First-principles data

crystal  symmetry  system  theory  remark  result  experiment
BaBi2O4  C2/m  Ba on Bi's site, site 4i at 0.1 0 0.81  r2SCAN+rVV10 with HSE06 band edges  further charges may be stable  PL FWHM (300 K, electron capture, initial charge 0) 0.52 eV  -
Co₄RhPt₃  C2/m  -  r2SCAN with spin–orbit coupling  -  magnetocrystalline anisotropy constant 3.81 MJ/m³; magnetocrystalline energy 0.63 meV per magnetic atom; μ₀H_a 8.9 T; hardness parameter κ 2.03; theoretical (BH)_max 231 kJ/m³  -
TiRuIrIn  F4̄3m  p-type transport  HSE06 with spin–orbit coupling  -  S (300 K, doping 1e+18 cm⁻³) 356 μV/K; S (300 K, doping 1e+19 cm⁻³) 230 μV/K; S (300 K, doping 1e+20 cm⁻³) 72 μV/K  -
LaCuAuSn₂  P4/nmm  -  r2SCAN  -  Cu-site V_zz -0.02 ×10²¹ V/m²; Au-site V_zz -10.3 ×10²¹ V/m²  -
ZrCl₃  P6₃/mcm  -  revPBE+D3  -  V/N 25.5 Å^3/atom  ZrCl3 (C2/m): volume = 40.84 Å³/atom (diffraction)
Ta3N5  Cmcm  Si on Ta's site, site 8f at 0 0.13 0.56, in equilibrium with the phases into which the crystal would decompose  r2SCAN with HSE06 band edges  further charges may be stable  ΔE_f(q = +3) with the Fermi energy at the VBM 0.00 eV; ΔE_f(q = +2) with the Fermi energy at the VBM 1.08 eV  -
NaHF₂  Pnnm  at 300 kelvin  r2SCAN  -  lattice thermal conductivity along the a axis within a single 100 nm grain 3.5 W/mK  -
SrFeN2  P21/c  -  r2SCAN  -  total magnetic moment per atom 0.23 μ_B/atom  -
Cu(O2)F2  C2/m  -  r2SCAN+rVV10  -  copper electric field gradient (EFG) asymmetry parameter 0.15; oxygen electric field gradient (EFG) asymmetry parameter 0.02  -
ordered Cd₀.₂Zn₀.₈Se  I4̄m2  -  r2SCAN  -  single-axis rms displacement u_rms (Cd, 0 K) 0.046 Å; single-axis rms displacement u_rms (Zn, 0 K) 0.049 Å; single-axis rms displacement u_rms (Se, 0 K) 0.043 Å  -
CuNiCr4Se8  F-43m  neutral Cr vacancy, Cr-rich  r2SCAN  ends as Ni on Cr's site, 4.3 Å from a vacancy of Ni  defect formation energy 2.39 eV  -
Sc₄AuIn₃  P4/mmm  -  r2SCAN  -  Au-site V_zz 7.56 ×10²¹ V/m²; gold electric field gradient (EFG) asymmetry parameter 0.00; magnitude of e²qQ/h at the Au site 100 MHz; highest ν_NQR(Au) 50.0 MHz  -
CaCoC₂  Amm2  -  r2SCAN  -  magnitude of e²qQ/h at the Co site 86.0 MHz; highest ν_NQR(Co) 16.7 MHz; C-site V_zz -3.72 ×10²¹ V/m²; carbon electric field gradient (EFG) asymmetry parameter 0.78  -
Y₂Co₃Si  R3̄m  -  r2SCAN  -  spin-wave stiffness 939 meV Å²; micromagnetic exchange stiffness 11 pJ/m  -
SrRhF₆  P1̄  -  r2SCAN  -  4d orbital population per Rh atom (occupied states) 6.6; normalized first moment of the occupied Rh 4d projected density of states about the VBM -3.29 eV; 2p orbital population per F atom (occupied states) 5.6; normalized first moment of the occupied F 2p projected density of states about the VBM -3.68 eV  -
AuSb₂S₂  P2₁/m  -  r2SCAN with spin–orbit coupling  The undoped crystal's own electrons and holes change the coefficient by 10 μV/K or more up to 10²¹ per cm³ at 300 K, up to 10²¹ at 600 K and up to 10²¹ at 900 K, and the second set's often at heavier doping and lower temperature too. Those values hang on the overlap, and on giving electrons and holes the same relaxation time. r2SCAN can close a real gap. HSE06 gives these bands no gap  zero-doping Seebeck coefficient at 300 K in the second most conductive principal direction 18 μV/K; zero-doping Seebeck coefficient at 600 K in the second most conductive principal direction 28 μV/K; zero-doping Seebeck coefficient at 900 K in the second most conductive principal direction 35 μV/K  -
C2/m Ta2Te3(20-1) on R3m Sb2TeSe2(0001)  -  -  r2SCAN+rVV10 with HSE06 band edges  this method failed a lab check: a barrier's change between two metals on one substrate  n-type Schottky barrier -0.04 eV; p-type Schottky barrier 0.37 eV  -
SrP8N14  Cmcm  electrons  r2SCAN with spin–orbit coupling  -  S (900 K, doping 1e+18 cm⁻³) -642 μV/K; S (900 K, doping 1e+19 cm⁻³) -444 μV/K; S (900 K, doping 1e+20 cm⁻³) -250 μV/K; S (900 K, doping 1e+21 cm⁻³) -90 μV/K  -
TbZn(110) [Pm3̄m]/La₂SiO₅(100) [P2₁/c]  -  -  r2SCAN+rVV10  -  interfacial dipole shift 2.47 eV  -
C₁₀H₁₀AuN₂O₂S₈  P2₁/c  recoil-free γ-ray resonance absorption by gold-197  r2SCAN+rVV10  -  Au quadrupole splitting 1.65 mm/s; Au-site V_zz 14.6 ×10²¹ V/m²; gold electric field gradient (EFG) asymmetry parameter 0.61  -
V4MoSn  P4/mmm  -  r2SCAN  -  Curie–Weiss θ -353 K  -
Ca3LaP2N  Immm  -  HSE06 with spin–orbit coupling  -  intrinsic thermopower at 900 K with a scattering rate proportional to the density of states -588 μV/K  -
TiTaCr  Amm2  -  r2SCAN  -  Curie–Weiss θ -367 K  -
Cu3Au-type TaIr₃  -  -  r2SCAN  -  Ir-site V_zz -1.51 ×10²¹ V/m²; iridium electric field gradient (EFG) asymmetry parameter 0.00; magnitude of e²qQ/h at the Ir site 29.7 MHz; highest ν_NQR(Ir) 14.9 MHz  -
Ba₂CoN₂  I4/mmm  -  r2SCAN  -  valence-band hole effective mass within the ab plane 6.1 m0; effective hole mass along the crystallographic c axis 30 m0  -
LaMgPtAl  Cmc2₁  -  r2SCAN  -  lanthanum electric field gradient (EFG) asymmetry parameter 0.09  -
LaCeZn₂As₂O₂  P4mm  -  r2SCAN  -  density of states at the Fermi energy 0.039 per eV per atom  -
TiSi₂ in contact with AlGaSb₂(001)  -  -  r2SCAN with HSE06 band edges  this method failed a lab check: a barrier's change between two contacts on one III–V crystal; this method failed a lab check: a barrier's change between two nitrides or other such compounds on Si or Ge  n-type Schottky barrier 0.38 eV; p-type Schottky barrier 0.47 eV  -
Ba₂InGaS₅  Cmc2₁  -  r2SCAN with spin–orbit coupling  -  intrinsic thermopower at 900 K with a scattering rate proportional to the density of states -1061 μV/K  -
Ti₂AlN(0001) [P6₃/mmc]/Ca₂Pt₃O₈(0001) [R3̄m]  -  -  r2SCAN+rVV10  -  interfacial dipole shift 1.97 eV  -
Ti₂VFe  P4/mmm  -  r2SCAN with spin–orbit coupling  -  local orbital moment on Fe for spin quantisation along the c axis 0.006 μB  -
La₃AuSiS₇  P6₃  -  r2SCAN  -  magnitude of e²qQ/h at the Au site 472 MHz; highest ν_NQR(Au) 236 MHz  -